Computed values

Q: What does r²SCAN give for the (310) surface of cubic Sc₃Se₃S (space group I4₁32, cubic)?
A: The electron work function is 4.12 eV.

Q: What does HSE06 give for trigonal Bi₂BaO₆ (space group P-31m, trigonal)?
A: The formation enthalpy is -1.32 eV/atom.

Q: What does r²SCAN give for tetragonal HfCu₄Te₄ (space group I-42m, tetragonal)?
A: The formation enthalpy is -0.36 eV/atom.

Task: estimate the HSE06, on the structure from r2SCAN result for orthorhombic Zn₂BaO₃ (space group Immm, orthorhombic).
Answer: ε∞ (HSE06) 4.08

Task: estimate the r²SCAN result for the (041) surface of HfZr2N (space group Cmc21).
Answer: surface energy σ 2.06 J m-2

Task: estimate the r2SCAN+rVV10 result for the (103) surface of orthorhombic Sn₂Te₃ (space group Pnma, orthorhombic) (remark: perhaps lowered by a distortion).
Answer: surface energy σ 0.47 J m-2

Q: What does r2SCAN+U with the gap of HSE06, with independent particles give for cubic V₂ZrO₇ (space group Pa-3, cubic)?
A: The imaginary part of the film's refractive index at 365 nm is 0.00 and the refractive index n of the film at 365 nm is 2.21.

Q: What does PBEsol give for the (110) surface of tetragonal Rh₅VMg₂B₂ (space group P4/mbm, tetragonal)?
A: The surface energy σ is 2.40 J m-2.

Q: What does Boltzmann equation in r2SCAN give for MgSiAsP (space group I212121)?
A: The wave-like tunneling fraction of the lattice thermal conductivity at 300 K from the Boltzmann transport equation with r2SCAN is 0.63 %, the ratio of largest to smallest principal lattice thermal conductivity at 300 K from the phonon Boltzmann equation at the r²SCAN level is 1.16, the smallest principal value of the lattice thermal conductivity tensor at 300 K from the Boltzmann transport equation with r²SCAN is 16.44 W/mK, the r2SCAN average phonon linewidth-to-frequency ratio at 300 K is 0.6 % and the lattice thermal conductivity (κxx + κyy + κzz)/3 at 300 K (r2SCAN, BTE) is 17.65 W/mK.

Task: estimate the r2SCAN+rVV10, from the optical spectrum result for hexagonal In₂KSb₂ (space group P6₃/mmc, hexagonal).
Answer: intraband plasma frequency 2.17 eV

Task: estimate the r²SCAN result for the (112) surface of monoclinic ordered Hf₁.₅Zr₀.₅N (space group C2/m, monoclinic).
Answer: electron work function 3.91 eV

Task: estimate the G0W0@r2SCAN result for orthorhombic PdK₂O₂ (space group Immm, orthorhombic) (start: r²SCAN).
Answer: G0W0-corrected r2SCAN minimum direct band gap 3.90 eV and direct QP gap minus fundamental QP gap (G_0W_0 from r2SCAN) 0.22 eV

In experiments on La (Fm-3m), the bulk modulus is 24.8 GPa (fcc).
Task: estimate the r²SCAN result for fcc La.
Answer: bulk modulus 23 GPa

Task: estimate the r²SCAN result for monoclinic Ta₂Mg₂O₇ (space group C2/m, monoclinic) (remark: without LO-TO splitting).
Answer: highest optical phonon frequency at Γ 958 1/cm

Task: estimate the r2SCAN+rVV10 result for monoclinic ErNa₂KI₆ (space group C2, monoclinic).
Answer: bulk modulus 12 GPa

Experimentally, Ag2GeO3 (phase not stated) has a band gap of 1.8 eV.
Q: What does HSE06 give for orthorhombic Ag₂GeO₃ (space group Cmc2₁, orthorhombic)?
A: The computed minimum vertical gap between the valence and conduction bands is 1.55 eV and the computed band gap including spin-orbit coupling is 1.47 eV.

Q: What does r²SCAN give for EuGe2-type CaSi₂?
A: The r2SCAN resistivity of a square wire of width 8 nm at 300 K, including any spin-orbit correction is 55.6 μΩ-cm, the Drude relaxation time at 300 K is 23.6 fs, the phonon contribution to the resistivity at 77 K from Ziman's formula with the r2SCAN functional and any spin-orbit coupling (SOC) correction is 2.77 μΩ-cm, the intraband plasma energy at the r2SCAN level is 2.98 eV, the relative increase in electron-phonon resistivity with temperature at 300 K in r²SCAN (spin-orbit correction included, if any) is 0.398 % per K and the resistivity along the most resistive direction divided by that along the least resistive (r²SCAN, any spin-orbit correction included) is 1.62.

Q: What does G0W0@r2SCAN give for tetragonal Nb₅Sr₂O₉ (space group P4/mmm, tetragonal) (start: r²SCAN)?
A: The G0W0 electron lifetime at 2 eV is 2.5 fs, the mean free path for inelastic scattering of 2 eV electrons at the G0W0 level is 0.8 nm, the quasihole lifetime at 2 eV from one-shot GW is 4.6 fs, the G0W0 hole inelastic mean free path at 2 eV is 1.4 nm and the mean free path for inelastic scattering of 5 eV electrons at the G0W0 level is 0.8 nm.

Q: What does r2SCAN+rVV10 give for rhombohedral Sn₄NaSe₈ (space group R-3m, rhombohedral)?
A: The formation enthalpy is -0.54 eV/atom.

When Cr2MgO4 (Fd-3m) is measured, the density is 4.414 g/cm³ (magnesiochromite).
Task: estimate the r²SCAN result for cubic Cr₂MgO₄ (space group Fd-3m, cubic).
Answer: density ρ 4.42 g cm⁻³, decomposition energy ΔEd (compound minus competing phases) -48 meV per atom and E_coh per atom 5.50 eV/atom

Task: estimate the r2SCAN0 result for monoclinic Na₃LuP₂O₈ (space group C2/m, monoclinic).
Answer: computed Eg 7.88 eV

Task: estimate the a calculation of effective masses (r2SCAN on HSE06's structure, without spin-orbit coupling) result for monoclinic SnHfO₄ (space group P2/c, monoclinic).
Answer: energy separation between the highest and second-highest valence bands at the VBM k-point 0.24 eV

Task: estimate the Meep, on r2SCAN with the gap of HSE06 result for Cu2NiSnO4 (space group P2/m).
Answer: wire-grid extinction ratio (ER) at λ = 248 nm 40.6 dB and transmission of the wire grid at 248 nm 43 %

Task: estimate the r2SCAN+rVV10, without spin-orbit coupling, over all directions result for rhombohedral ordered In₁.₅Ga₀.₅O₃ (space group R-3, rhombohedral).
Answer: me* 0.22 m_e

Q: What does r²SCAN give for Sr2RhO3 (space group Immm)?
A: The modulus of rigidity is 66 GPa and the E is 166 GPa.

Measurements on LiGaTe2 (I-42d) find a band gap of 2.31 eV (chalcopyrite).
Q: What does HSE06 give for chalcopyrite LiGaTe2 (space group I-42d)?
A: The computed minimum vertical gap between the valence and conduction bands is 2.57 eV, the density ρ is 4.59 g cm⁻³ and the decomposition energy ΔEd (compound minus competing phases) is -36 meV per atom.

Task: estimate the r²SCAN result for monoclinic AgBTeS (space group Cc, monoclinic).
Answer: modulus of rigidity 22 GPa and E 60 GPa

In the lab, MnBa2Si2O7 (P-421m) shows an ordered moment of 4.1 μB (powder, for Mn, neutron diffraction at 0.53 TN).
Task: estimate the r2SCAN+U result for tetragonal MnBa₂Si₂O₇ (space group P-42₁m, tetragonal).
Answer: highest magnetic moment on any atom 4.08 Bohr magnetons, μ0M 0.00 T and energy advantage of parallel spin alignment over the best alternative arrangement -1 meV per magnetic atom

Task: estimate the phonons at Γ and the response to a field (r2SCAN+rVV10) result for rhombohedral ScAgS₂ (space group R3m, rhombohedral).
Answer: εs (AMSET input) 17.4 and effective polar phonon energy 33 meV

Q: What does Boltzmann equation in the hybrid HSE06 give for ZrTe4 (space group P4/mcc) (temperature: 600)?
A: The average phonon broadening relative to mode frequency at 600 K from the BTE with the HSE06 hybrid functional is 2.77 %.

Q: What does r²SCAN give for orthorhombic Bi₂S₃ (space group Pnma, orthorhombic)?
A: The EPC constant λ at an n-type doping level of 0.05 electrons/atom (r2SCAN) is 0.98, the ω_log (r2SCAN, electron doping of 0.05 e/atom) is 8.1 meV, the anisotropic Tc at a doping of 0.05 electrons per atom (r2SCAN) is 6.2 K and the r2SCAN-calculated critical temperature for superconductivity at an electron doping level of 0.05 per atom is 6.0 K.

As measured, BaCa2C2O6F2 (Cmcm) has a refractive index of 1.614 (podlesnoite, at 589 nm, greatest principal value).
Q: What does HSE06, of the electrons alone, at long wavelengths give for podlesnoite (BaCa₂C₂O₆F₂)?
A: The Δn is 0.103 and the index of refraction is 1.570.